Calculated properties

| compound | symmetry | system | lab value | method | remark | result |
|---|---|---|---|---|---|---|
| BaIrZn₂In | P4/mmm, #123 | Ir-193 Mossbauer data | - | r²SCAN | - | electric quadrupole splitting at the iridium nucleus 0.78 mm/s; Ir-site Vzz 5.07 ×10²¹ V/m²; asymmetry parameter η of the Ir EFG tensor 0.00 |
| tetragonal double perovskite strontium zinc tungstate | - | p-type conduction | - | HSE06 + SOC | - | Seebeck coefficient α for a doping density of 1e+18/cm³ at 900 K 838 uV/K; Seebeck coefficient α for a doping density of 1e+19/cm³ at 900 K 639 uV/K; Seebeck coefficient α for a doping density of 1e+20/cm³ at 900 K 441 uV/K; Seebeck coefficient α for a doping density of 1e+21/cm³ at 900 K 247 uV/K |
| InSe on GeBi2Te4 | - | - | - | HSE06 with a spin-orbit shift | - | calculated Eg(GeBi₂Te₄) 0.532 eV; calculated Eg(InSe) 2.388 eV |
| orthorhombic silver sulphate | - | - | optical gap 3.86 eV (at room temperature, by diffuse reflectance, on a polycrystalline sample) | GW (G0W0@r²SCAN) | - | calculated electronic band gap 4.07 eV |
| sphene (calcium titanium silicate) | C2/c, #15 | oxygen monovacancy (V_{O}), site multiplicity 4, Wyckoff letter e, coordinates 0 0.07 0.25 | - | DD-RSH-CAM | further charges may be stable | transition level ε(+1/+2) measured down from the CBM 1.58 eV |
| Eu₃PbN | Pm-3m, #221 | - | - | r²SCAN+rVV10 | - | N(EF) including spin-orbit coupling 2.18 per eV per atom |
| Sc₄ZrCo | C2/m, #12 | - | - | r²SCAN + SOC | - | μ_orb of Zr (spins ∥ [−0.12 0 1]) -0.018 Bohr magnetons; μ_orb of Co (spins ∥ [−0.12 0 1]) 0.044 Bohr magnetons |
| Mn₃In₂O₈ | P-1, #2 | - | - | r²SCAN+U | - | average net Bader charge per Mn atom 1.89 e; average net Bader charge per In atom 1.99 e; average net Bader charge per O atom -1.21 e |
| FrEuI₃ | Cmcm, #63 | - | - | r²SCAN+U | - | asymptotic Curie temperature -2.6 K |
| orthorhombic ZnSb(100) deposited on orthorhombic Sb₂Se₃(101) | - | - | - | r²SCAN+rVV10 with HSE06 band edges | this method missed its lab check | conduction-band offset (ZnSb minus Sb₂Se₃) 0.28 eV |
| Cu₂Au₄Al | I4/mmm, #139 | - | - | r²SCAN | - | magnitude of the Au quadrupole coupling constant 195 MHz; highest zero-field quadrupole resonance frequency of the Au nuclei 103 MHz |
| VNi₅Rh₂ | Pbam, #55 | - | - | r²SCAN + SOC | - | magnetocrystalline anisotropy K 0.069 MJ/m³; magnetocrystalline anisotropy energy 0.0051 meV per magnetic atom |
| HfAgAu | I4mm | - | - | r²SCAN | - | Hf-site Vzz 3.70 ×10²¹ V/m²; magnitude of the Hf quadrupole coupling constant 301 MHz; highest zero-field quadrupole resonance frequency of the Hf nuclei 64.5 MHz; Ag-site Vzz 0.54 ×10²¹ V/m² |
| KBe₂B₃O₇ | C2/c, #15 | temp. 300 K | - | r²SCAN | - | median speed of heat-carrying phonons along the lowest-κ direction 2.1 km/s; median τph (heat carriers, lowest-κ direction) 7.4 ps |
| Hg₃ZrS₂Cl₆ | P-3m1, #164 | - | - | r²SCAN+rVV10 | - | Hg-site Vzz -57.3 ×10²¹ V/m²; asymmetry parameter η of the Hg EFG tensor 0.16; magnitude of the Hg quadrupole coupling constant 536 MHz; highest zero-field quadrupole resonance frequency of the Hg nuclei 269 MHz |
| cubic GaSb(100) deposited on tetragonal InGaSb₂(001) [zincblende (100)], lattice match 4 | - | - | - | r²SCAN+rVV10 | - | ideal work of separation 1.70 J m⁻² |
| Mg₁₄NiCoO₁₆ | Pmmm, #47 | - | - | r²SCAN | - | min. magnon speed 1.1 km/s |
| Cu₂CdSiTeS₃ | Cm, #8 | - | - | r²SCAN | - | RMS atomic displacement (Si, a axis, 298 K) 0.087 Å; rms displacement of Si along the b axis at 298 K 0.090 Å; rms thermal displacement of Si atoms parallel to c at 298 K 0.087 Å; RMS atomic displacement (Te, a axis, 298 K) 0.096 Å; rms displacement of Te along the b axis at 298 K 0.102 Å; rms thermal displacement of Te atoms parallel to c at 298 K 0.108 Å |
| SrAuIn₄ | Cmcm, #63 | - | - | r²SCAN | - | Au-site Vzz 2.68 ×10²¹ V/m²; asymmetry parameter η of the Au EFG tensor 0.49 |
| tetragonal HfO₂(100) deposited on tetragonal FeGa₃(101) | - | - | - | r²SCAN+rVV10 | - | work of separation W_sep 1.35 J m⁻² |
| Zr₃NiPt₂Zn₂Al | Amm2, #38 | - | - | r²SCAN | - | asymmetry parameter η of the Al EFG tensor 0.25 |
| SrLaAuSi₃ | Fmmm, #69 | Au-197 Mossbauer data | - | r²SCAN | - | electric quadrupole splitting at the gold nucleus 2.12 mm/s; Au-site Vzz 20.0 ×10²¹ V/m²; asymmetry parameter η of the Au EFG tensor 0.13 |
| Gd2Ti2O7 | C2/m | - | - | r²SCAN + SOC | - | μ_orb of Gd (spins ∥ [0.02 0 1]) 0.015 Bohr magnetons; Gd orbital magnetic moment (spin quantization axis along b) 0.015 Bohr magnetons |
| TaN(10-10) [P-62m] deposited on γ′-Cu₃Al(100) | - | - | - | r²SCAN+rVV10 | - | work of separation W_sep 3.17 J m⁻²; shortest interatomic distance across the interface 2.00 Å; V_CPD -0.50 eV |